Calculated properties

Ba2Cu2STe2 (C2/m, #12)
functional: DFT (r2SCAN)
remark: doubtful
orientationally averaged electronic relative permittivity εr,∞: 7.766
static refractive index n(0) averaged over directions: 2.787

GeO2 (germanium oxide) (I-42d, #122)
functional: DFT (LDA)
orientationally averaged electronic relative permittivity εr,∞: 2.742
static refractive index n(0) averaged over directions: 1.656
optical birefringence (extraordinary minus ordinary): 0.013
expt.: GeO2 (P42/mnm): electronic permittivity = 4.1 (in the basal plane); GeO2 (amorphous): refractive index = 1.571; GeO2 (hexagonal, P3121): size of the birefringence = 0.04